DFT results

When a sheet of PtZrTiS6 (same cell size and shape as HfZrTiS6) is calculated with DFT-LDA, the effective mass of electrons is 1.20 m0.
When Ca3AsPO8 in R3m, rhombohedral (ε_[11-20] = +1%, uniaxial) is calculated with DFT (PBEsol), the total energy per atom referenced to zero strain is 0.119 meV/atom and the σ (uniaxial, tension positive) is 0.843 GPa.
When In3PAs2 in I-4m2, tetragonal is calculated with SevenNet-l3i5 (machine-learned potential) (remark: without LO-TO splitting), the highest phonon wavenumber at q = 0 (without LO–TO splitting) is 310 cm-1.
We ran PET-OMat-S (machine-learned potential) on HfCoNiSi2 in C2, monoclinic and found that its compression modulus is 179 GPa.
When ZrPI in P3m1, trigonal is calculated with GW (G₀W₀@LDA), the calculated E_g^dir is 2.378 eV.
When CdNi2O4 in Fd-3m (+0.75% biaxial strain in the (110) plane) is calculated with DFT (PBEsol), the V/N is 10.8 A^3/atom.
We ran MACE-MPA-0 (machine-learned potential) on NiPdRh4S8 in F-43m, cubic (under 6 GPa) and found that its V/N is 16.2 A^3/atom.
When orthorhombic lanthanum scandium oxide is calculated with MACE-MPA-0 (machine-learned potential), the E − E(P2/m) is -178.3 meV/atom.
We ran Stillinger-Weber (force field) on CdHgSe2 in P3m1, trigonal and found that its V/N is 27.9 A^3/atom.
When Tl6Sb5Bi in P-4m2, tetragonal (ε_[100] = -1%, uniaxial) is calculated with DFT (PBE), the mean density of states in a window of roughly ±0.4 eV centred on E_F is 0.223 states/eV per atom, the total energy per atom referenced to zero strain is 0.364 meV/atom and the σ (uniaxial, tension positive) is -0.291 GPa.
We ran DFT (PBE) on VW3Ge4Si4 in Imm2, orthorhombic and found that its E_form is -0.14 eV atom⁻¹.
We ran DFT (PBEsol) on MgCdGeSiO6 in R3, rhombohedral (biaxial ε_∥ = +3%, (0001) plane) and found that its hole eff. mass (directional harmonic avg.) is 2.097 m0, its total energy per atom referenced to zero strain is 23.87 meV/atom and its mean in-plane normal stress in the tension-positive convention is 12.46 GPa.
We ran SevenNet-0 (machine-learned potential) on PbCdSe2 in R-3m, rhombohedral and found that its E_form is -0.52 eV atom⁻¹.
We ran Stillinger-Weber (force field) on Cd2SSe in Cm and found that its energy difference ΔE with respect to the Cm arrangement having 44% dissimilar-atom pairs is 0.696 meV/atom.
We ran r2SCAN meta-GGA on perovskite CdVO3 in Pnma, orthorhombic and found that its E_form is -2.11 eV atom⁻¹.
When HfTiW4 in F-43m, cubic ([001]–[110] shear strain: +1.5%) is calculated with PET-OMat-S (machine-learned potential), the total energy per atom referenced to zero strain is 1.364 meV/atom and the σ_shear is 1.608 GPa.
When Ti4MoN3 in P63/mmc, hexagonal is calculated with PET-OMat-S (machine-learned potential) (remark: without LO-TO splitting), the highest phonon wavenumber at q = 0 (without LO–TO splitting) is 565 cm-1.
We ran DFT (PBEsol) on HfZrO4 in P-4m2 (+2.4% biaxial strain in the (001) plane) and found that its unit-cell parameter a is 3.655 Å, its lattice parameter c is 5.108 Å, its ρ is 8.121 g/cm3, its average nearest-neighbor distance ⟨d_NN⟩ is 2.090 Å, its shortest O–neighbor distance in the first coordination shell is 2.085 Å and its longest O bond length in the first coordination shell is 2.095 Å.
Experiment gives MgAuSn (F-43m) a volume of 21.95 Å³/atom (diffraction). When half-Heusler MgAuSn in F-43m is calculated with DFT (PBE), the V/N is 22.9 A^3/atom.
When InGaAlP3 in Cc, monoclinic is calculated with DFT (PBE), the hole eff. mass (directional harmonic avg.) is 0.238 m0 and the energy difference ΔE with respect to the Cm arrangement having 71% dissimilar-atom pairs is -0.880 meV/atom.
We ran DFT (PBEsol) on KLiH2Se2 in P-4m2, tetragonal and found that its ρ is 2.633 g/cm3, its average nearest-neighbor distance ⟨d_NN⟩ is 2.010 Å, its unit-cell parameter a is 5.735 Å, its lattice parameter c is 3.950 Å and its avg. 1NN shell distance (Se site) is 1.488 Å.
When RhPt in R-3m, rhombohedral is calculated with DFT (PBEsol), the V/N is 14.3 A^3/atom.
We ran DFT-LDA on GaScAl2O6 in R3, rhombohedral (biaxial ε_∥ = -1.5%, (0001) plane) and found that its effective mass of electrons is 0.46 m0.
Experimentally, Nb2O5 (phase not stated) has a formation enthalpy of -1940 kJ/mol, or -2.87 eV/atom (298 K). We ran DFT (PBE) on niobia (Nb2O5) in Pmmn, orthorhombic and found that its E_form is -2.71 eV atom⁻¹.
When ScPb2NbO6 in P4/mmm, tetragonal is calculated with MACE-MPA-0+D3(BJ) (machine-learned potential), the lowest zone-center optical phonon frequency (negative if imaginary) is -191.6 cm-1.
When CrTiN2 in P4/mmm, tetragonal (ε_[001] = +1.2%, uniaxial) is calculated with r2SCAN meta-GGA, the V/N is 9.4 A^3/atom.
We ran r2SCAN meta-GGA on SnSiC2 in P63mc, hexagonal ([1-100]–[0001] shear strain: +4.5%) and found that its calculated E_g^dir is 2.459 eV.
We ran DFT (PBE) on HfGeZr2O8 in P-42m, tetragonal and found that its unit-cell parameter a is 5.091 Å, its lattice parameter c is 5.082 Å, its ρ is 7.080 g/cm3 and its average nearest-neighbor distance ⟨d_NN⟩ is 1.972 Å.
In the lab, Hf2Rh (Fd-3m) shows a formation enthalpy of -0.693 eV per atom (give or take 0.016). We ran DFT (PBEsol) on Hf2Rh in I4/mcm, tetragonal and found that its E_form is -0.58 eV atom⁻¹.
We ran HSEsol on Al12As9SbP2 in Pm, monoclinic (biaxial ε_∥ = +2.4%, (010) plane) and found that its calculated E_gap is 1.71 eV.
When WMoTe4 in P21/m, monoclinic is calculated with DFT-LDA, the mean density of states in a window of roughly ±0.4 eV centred on E_F is 0.325 states/eV per atom.
We ran DFT (PBEsol) on Ag2SeTe in R-3m, rhombohedral and found that its mean density of states in a window of roughly ±0.2 eV centred on E_F is 0.467 states/eV per atom and its average Fermi velocity is 8.023 10⁵ m/s.